DFT-PBEsol gives K1 Rb1 S1 Se1 (P3m1) a total (electronic + ionic) dielectric constant of 6.
r2SCAN+D3(BJ)-ATM predicts that ScZn2SbO6 (R3) (+3.6% uniaxial strain along [0001]) has a total (electronic + ionic) dielectric constant of 19.
DFT-r2SCAN gives polar orthorhombic ZrO2 (+3.6% shear strain between [001] and [010]) a total (electronic + ionic) dielectric constant of 26. In experiments on unstrained ZrO2 (phase not stated), the static permittivity is 25.
r2SCAN+D4 gives Ba6 S2 Se3 Te1 (C2/m) a total (electronic + ionic) dielectric constant of 13.
DFT-r2SCAN gives Ca1 I6 In2 Pb1 (R3) a total (electronic + ionic) dielectric constant of 15.
DFT-PBEsol gives HgGeF6 (R-3) a total (electronic + ionic) dielectric constant of 8.
DFT-PBEsol gives Ge1 O3 Zn1 (Amm2) (+2.4% uniaxial strain along [010]) a total (electronic + ionic) dielectric constant of 7.
DFT-r2SCAN predicts that Ba2 La1 Nb1 O6 (R-3) (+1.6% biaxial strain in the (0001) plane) has a total (electronic + ionic) dielectric constant of 56. As measured, unstrained Ba2 La1 Nb1 O6 (C2/m) has a static permittivity of 45 (Hakki-Coleman resonator).
DFT-r2SCAN gives Cd2 Te3 Zn1 (Cmc2_1) a total (electronic + ionic) dielectric constant of 10.
DFT-PBEsol predicts that Sr2GeO4 (I4/mmm) (+1% biaxial strain in the (001) plane) has a total (electronic + ionic) dielectric constant of 19.
r2SCAN+D3(BJ) gives Cs1 Li1 O4 Os1 (I-4) (remark: doubtful) a total (electronic + ionic) dielectric constant of 5.
DFT-PBEsol predicts that I1 K1 Pb1 Se1 (R3m) has a total (electronic + ionic) dielectric constant of 14.
DFT-PBEsol predicts that Cd2 Mg1 S3 (P3m1) (-2% biaxial strain in the (0001) plane) has a total (electronic + ionic) dielectric constant of 8.
DFT-PBEsol gives O1 Rb1 (Cmce) a total (electronic + ionic) dielectric constant of 7.
DFT-PBEsol gives Ga2 S1 Te2 (Imm2) (at 4 GPa) (remark: doubtful) a total (electronic + ionic) dielectric constant of 14.
DFT-r2SCAN predicts that Se1 Zn1 (P3m1) (+3% biaxial strain in the (0001) plane) has a total (electronic + ionic) dielectric constant of 10. As measured, unstrained Se1 Zn1 (cubic, F-43m) has a static permittivity of 9.1 (300 K).
DFT-PBEsol gives Ag2ZnSiS4 (I-4) a total (electronic + ionic) dielectric constant of 9.
DFT-PBEsol gives Fr2 H6 Pd1 (Fm-3m) a total (electronic + ionic) dielectric constant of 6.
DFT-PBEsol gives Ba1 O8 P2 Ti1 (P-3m1) a total (electronic + ionic) dielectric constant of 17.
DFT-r2SCAN predicts that Nb1 O6 Rb2 Ta1 (Imm2) has a total (electronic + ionic) dielectric constant of 141.
DFT-PBEsol gives Ag1 Al1 S1 Te1 (Cc) (remark: doubtful) a total (electronic + ionic) dielectric constant of 10.
DFT-r2SCAN predicts that Ca1 Cs1 I3 (Cmcm) (on the lattice of CsPbI3) has a total (electronic + ionic) dielectric constant of 7.
DFT-r2SCAN gives Hf2SnGeO8 (I-4m2) a total (electronic + ionic) dielectric constant of 22.
DFT-r2SCAN gives Al6 O12 W1 (R-3) (at 2 GPa) a total (electronic + ionic) dielectric constant of 20.